Simulation summary

Task: estimate the r2SCAN result for Bi7O5F11 in C2.
Answer: cell volume per atom 15 Å3/atom
In experiments on it, the volume is 14.85 Å³/atom (293 K, diffraction).

Task: estimate the r2SCAN result for Cr5SiB2 in I4/mcm, #140 (no spin).
Answer: modulus of rigidity (G) 175 GPa and Young's modulus 432 GPa

Task: estimate the the RPA on formation and cohesion (on r²SCAN's orbitals) result for B2CS in I-42d, #122.
Answer: ΔEf^RPA -0.30 eV atom⁻¹ and atomisation energy per atom within the random phase approximation (RPA) 5.56 eV atom⁻¹

Task: estimate the HSE06 result for V(O)^× in YLa3O6 in Ia-3, #206.
Answer: change in total supercell magnetisation on introducing a vacancy 0.00 Bohr magnetons